{"formula": "GeSi₁₁", "sg": "Cm", "case": "under biaxial strain of -0.8% in the (001) plane", "xc": "Tersoff (force field)", "volume [Å³ per atom]": 20}
{"formula": "tetragonal germania", "xc": "r2SCAN meta-GGA", "modulus of rigidity (Hill average) [GPa]": 151.9, "isotropic Young's modulus in the Voigt–Reuss–Hill (VRH) scheme [GPa]": 380.3, "C11 [GPa]": 342.2, "C12 [GPa]": 188.4, "C13 [GPa]": 177.6, "measured": "shear modulus 150 GPa (tetragonal, isotropic average), Young's modulus 378 GPa (tetragonal, isotropic average), C11 337.2 GPa (rutile structure, 298 K), C12 188.2 GPa (rutile structure, 298 K), C13 187.4 GPa (single crystal, ultrasonics)"}
{"formula": "CsTlPb2F6", "sg": "R3", "case": "-0.5% biaxial strain in the (0001) plane", "xc": "DFT (PBE)", "out-of-plane strain ε_⊥ for the (0001) orientation [%]": 0.706}
{"formula": "trirutile-type lithium hexafluorotitanate", "case": "under biaxial strain of -4.5% in the (001) plane", "xc": "DFT (PBE)", "volume [Å³ per atom]": 10, "measured": "unstrained Li2TiF6 (P42/mnm): volume 10.64 Å³/atom (diffraction)"}
{"formula": "CoPdSi2", "sg": "P21", "case": "+3% biaxial strain in the (100) plane", "xc": "DFT (PBEsol)", "longest Si bond length in the first coordination shell [Å]": 3.096, "out-of-plane strain ε_⊥ for the (100) orientation [%]": -3.210}
{"formula": "AlBaBO₃F₂", "sg": "P6̄2c", "case": "under uniaxial strain of +0.75% in the [0001] direction", "xc": "r2SCAN meta-GGA", "remark": "doubtful", "directionally averaged hole effective mass (harmonic mean) [m_e]": 4.735}
{"formula": "CsBiZr2O6", "sg": "P4/mmm", "xc": "MACE-MPA-0+D3(BJ) (machine-learned potential)", "min. optical phonon freq. at Γ (imag. as negative) [1/cm]": -161.9}
{"formula": "AlGa₅As₆", "sg": "Cm", "xc": "SevenNet-0 (machine-learned potential)", "min. optical phonon freq. at Γ (imag. as negative) [1/cm]": 58.32}
{"formula": "B2AlAsSb2", "sg": "P3m1", "xc": "PET-OMat-S (machine-learned potential)", "E_f [eV atom⁻¹]": 0.2}
{"formula": "NbTaCN", "sg": "P3m1", "case": "under biaxial strain of +0.5% in the (0001) plane", "xc": "DFT (PBE)", "unit-cell edge length a [Å]": 3.050, "c [Å]": 5.483, "density [g/cc]": 11.27, "mean nearest-neighbour (NN) spacing [Å]": 2.220, "shortest C nearest-neighbour distance [Å]": 2.210, "longest C bond length in the first coordination shell [Å]": 2.214}
{"formula": "Fe₇O₈", "sg": "R3̄m", "case": "under uniaxial strain of -4.5% in the [0001] direction", "xc": "r2SCAN meta-GGA", "DOS within ~0.4 eV of E_F [states/eV per atom]": 0.601, "spin polarization around the Fermi energy [%]": -26.62, "maximum local spin moment [μ_B]": 3.848}
{"formula": "BC8 silicon", "xc": "DFT (PBEsol)", "modulus of rigidity (Hill average) [GPa]": 60.53, "isotropic Young's modulus in the Voigt–Reuss–Hill (VRH) scheme [GPa]": 148.4, "structural energy difference relative to the Cmcm form [meV atom⁻¹]": 26.13, "Poisson's ratio (Voigt–Reuss–Hill average)": 0.226, "theoretical Vickers hardness (H_v, empirical model) [GPa]": 9.141, "longitudinal sound velocity v_l (polycrystalline) [km/s]": 8.123, "measured": "Si (Fd-3m): shear modulus 66.5 GPa, Young's modulus 161 GPa (polycrystal, polysilicon), Poisson's ratio 0.22 (polycrystal, polysilicon), microindentation hardness 1150 kgf/mm², longitudinal speed of sound 9.04 km/s"}
{"formula": "ScBiMn2O6", "sg": "R3", "case": "+2.4% uniaxial strain along [0001]", "xc": "DFT-LDA", "magnetic moment per atom [μ_B/atom]": 0.8}
{"formula": "CrPdO₂", "sg": "C2/m", "case": "under biaxial strain of +3% in the (001) plane", "xc": "DFT (PBE)", "volume [Å³ per atom]": 12}
{"formula": "yttria", "sg": "P4̄2₁c", "case": "under biaxial strain of +1.6% in the (110) plane", "xc": "HSE06@PBE", "calculated lowest direct bandgap [eV]": 4.937, "measured": "unstrained Y2O3 (Ia-3): band gap 5.6 eV (approximate value)"}
{"formula": "fcc gold", "xc": "PW91", "DOS within ~0.2 eV of E_F [states/eV per atom]": 0.281, "avg. Fermi velocity v_F [10⁵ m/s]": 13.52, "direction-averaged Drude plasma frequency [eV]": 8.988, "ρ_0λ averaged over transport directions [10⁻¹⁶ Ω m²]": 8.347, "measured": "plasma energy 9.06 eV (Drude fit to measured dielectric function)"}
{"formula": "h-BN", "sg": "P63/mmc", "case": "-2.4% uniaxial strain along [0001], other dimensions held", "xc": "DFT-LDA", "calculated electronic band gap [eV]": 3.2, "measured": "unstrained BN (hexagonal, P63/mmc): band gap 6.4 eV (approximate)"}
{"formula": "iron(III) oxide", "sg": "R3̄c", "case": "under uniaxial strain of +1.5% in the [11̄00] direction", "xc": "DFT (PBE)", "avg. transverse strain ε_T [%]": -0.654}
{"formula": "HfGeZr₂S₈", "sg": "P4̄2m", "xc": "SevenNet-l3i5 (machine-learned potential)", "remark": "without LO-TO splitting", "highest Γ-point phonon frequency [1/cm]": 340}
{"formula": "Mg14AgSb", "sg": "P-6m2", "case": "+2% uniaxial strain along [0001]", "xc": "DFT (PBEsol)", "volume [Å³ per atom]": 22}
{"formula": "SnIn₃Cu₄", "sg": "Pmm2", "case": "under uniaxial strain of +2% in the [100] direction", "xc": "DFT (PBE)", "calculated electronic band gap [eV]": 0.0}
{"formula": "Ru₃Hf₃As₂P", "sg": "P6̄", "case": "under biaxial strain of +1.5% in the (112̄0) plane", "xc": "DFT (PBEsol)", "c [Å]": 3.922, "density [g/cc]": 11.93, "mean nearest-neighbour (NN) spacing [Å]": 2.536, "shortest Hf nearest-neighbour distance [Å]": 2.702, "longest Hf bond length in the first coordination shell [Å]": 3.497, "out-of-plane strain ε_⊥ for the (112̄0) orientation [%]": -1.245}
{"formula": "Sn₄PtCo", "sg": "P4/mmm", "xc": "MACE-MPA-0 (machine-learned potential)", "E_f [eV atom⁻¹]": -0.3}
{"formula": "Zn₂GaNi", "sg": "P4/mmm", "xc": "DFT-LDA", "DOS within ~0.2 eV of E_F [states/eV per atom]": 0.345, "avg. Fermi velocity v_F [10⁵ m/s]": 7.933}